TaAs (P6₃mc) was studied in rev-vdW-DF2, where its mean atomic volume equals 19 Å3/atom.

Within HSE06@PBE, ordered Sn₀.₂₅Ge₀.₂₅Si₀.₅O₂ (P3) (at 8 GPa) is found to have a calculated VBM–CBM gap of 4.9 eV.

CdV₂O₄ (I4₁/a) was studied in r2SCAN meta-GGA, where its maximum atom-resolved spin moment equals 1.860 Bohr magnetons. Experiment gives CdV2O4 (I41/amd) an ordered moment of 1.19 μB (powder, for V).

GdCrGe3 (P63/mmc) was studied in PET-OMat-S (machine-learned potential), where its bulk modulus K equals 99 GPa.

Rb4HCl3 (P4/mmm) (-0.5% biaxial strain in the (100) plane) was studied in DFT (PBEsol), where its calculated direct gap Eg,dir equals 3.454 eV.

ordered Ba₀.₅Ca₀.₅Pd₂P₂ (I4/mmm) was studied in PET-OMAD-S (machine-learned potential), where its bulk modulus K equals 107 GPa.

Ba₃ZrTi₂O₉ (P-3m1) was studied in DFT (PBEsol), where its lattice parameter along the a axis equals 5.717 Å, its cell parameter along the c axis equals 7.011 Å, its calculated density equals 6.215 g/cm^3, its mean distance to the closest neighbouring atom equals 2.158 Å, its minimum first-shell coordination distance d_min of Ba equals 2.832 Å and its maximum distance from Ba to its first-shell neighbors equals 2.904 Å.

InGa₂N₂As (P3m1) was studied in DFT (PBEsol), where its lattice parameter along the a axis equals 3.547 Å, its cell parameter along the c axis equals 8.942 Å, its calculated density equals 6.087 g/cm^3, its mean distance to the closest neighbouring atom equals 2.096 Å, its minimum first-shell coordination distance d_min of In equals 2.171 Å and its maximum distance from In to its first-shell neighbors equals 2.182 Å.